Calculated properties

rhombohedral LiZnN (R3m, #160); r²SCAN; atomic volume 11.8 Å^3/atom; vs lab value: LiZnN (F-43m): volume 9.67 Å³/atom (diffraction)
tetragonal TaRuCoAl (P4mm, #99); PET-OMat-S (machine-learned potential); lowest q = 0 optical phonon frequency ν$_{opt}$ (minus sign if imaginary) 140.7 cm⁻¹
rhombohedral Sr$_4$As$_2$HBr (R$\bar{3}$m, #166); optB88-vdW; atomic volume 30.4 Å^3/atom
tetragonal Mo$_3$Rh$_2$Pt (P4/mmm, #123), lattice parameters set to V$_3$Rh$_2$Pt values; GGA-PBEsol; N(E) within ~0.2 eV of E$_F$ 0.644 states/eV per atom; orientationally averaged unscreened plasma frequency 6.103 eV; bare in-plane plasma frequency ω$_p$,ab 6.558 eV; directionally averaged resistivity–mean free path product 9.631 10⁻¹⁶ Ω m²; bulk resistivity × MFP, basal plane 8.667 10⁻¹⁶ Ω m²; ρ$_{0λ}$ along c 12.38 10⁻¹⁶ Ω m²
tetragonal Zn$_2$OS (I$\bar{4}$2d, #122); MACE-MPA-0 (machine-learned potential); isotropic shear modulus μ (Hill approximation) 33.20 GPa; aggregate Young's modulus Y (VRH) 88.24 GPa; c$_{11}$ 111.6 GPa; c$_{12}$ 71.87 GPa; c$_{13}$ 74.18 GPa; c$_{33}$ 109.4 GPa
tetragonal BeCuAgSnTe$_4$ (I$\bar{4}$, #82); GGA-PBEsol; isotropic shear modulus μ (Hill approximation) 21.51 GPa; aggregate Young's modulus Y (VRH) 56.75 GPa; c$_{11}$ 72.46 GPa; c$_{12}$ 44.31 GPa; c$_{13}$ 42.60 GPa; c$_{33}$ 68.17 GPa
monoclinic BaAg$_2$TiF$_8$ (P2/m, #10), under biaxial strain of -1.5% in the (100) plane; r²SCAN; cell length a 4.584 Å; unit cell dimension b 7.494 Å; c-axis length 5.426 Å; theoretical density 4.956 g cm⁻³; mean NN distance 2.095 Å; strain component in the direction normal to (100) 1.274 %
B11 TiCu, +1.5% [100]/[001] shear strain; PET-OMAD-S (machine-learned potential); E(ε) − E(0) 0.925 meV/atom; shear stress σ$_s$ 1.418 GPa
hexagonal LaCuSi (P6$_3$/mmc, #194), -3% uniaxial strain parallel to [11$\bar{2}$0]; TM; N(E) within ~0.2 eV of E$_F$ 0.722 states/eV per atom
rhombohedral RhSc$_2$AlS$_6$ (R$\bar{3}$, #148); r²SCAN (remark: doubtful); mean high-frequency relative permittivity 10.75; n$_∞$ (orientational average) 3.279
monoclinic ordered In$_{0.5}$Ga$_{1.5}$PBi (Pm, #6); vdW-DF3-opt2; N(E) within ~0.2 eV of E$_F$ 0.137 states/eV per atom
Ir2Cu2Ni (C2/m); r²SCAN; net magnetization 0.10 μB per atom
tetragonal ZrAg$_2$In$_4$ (P4/mmm, #123); optB88-vdW; atomic volume 22.5 Å^3/atom
NbAg2Cu (P4/mmm); LDA; computed band gap 0.00 eV
monoclinic W$_2$SnS$_3$Se$_3$ (Cm, #8), under biaxial strain of -0.8% in the (001) plane; r²SCAN+D3(BJ); cell length a 17.82 Å; unit cell dimension b 3.322 Å; c-axis length 6.651 Å; theoretical density 7.282 g cm⁻³; mean NN distance 2.489 Å; minimum distance from S to its nearest neighbors 2.454 Å
lithium iron zirconium oxide LiFeZr2O6 (R3); WC (remark: doubtful: it includes the strain energy of another functional's geometry); formation energy from the elements -2.63 eV per atom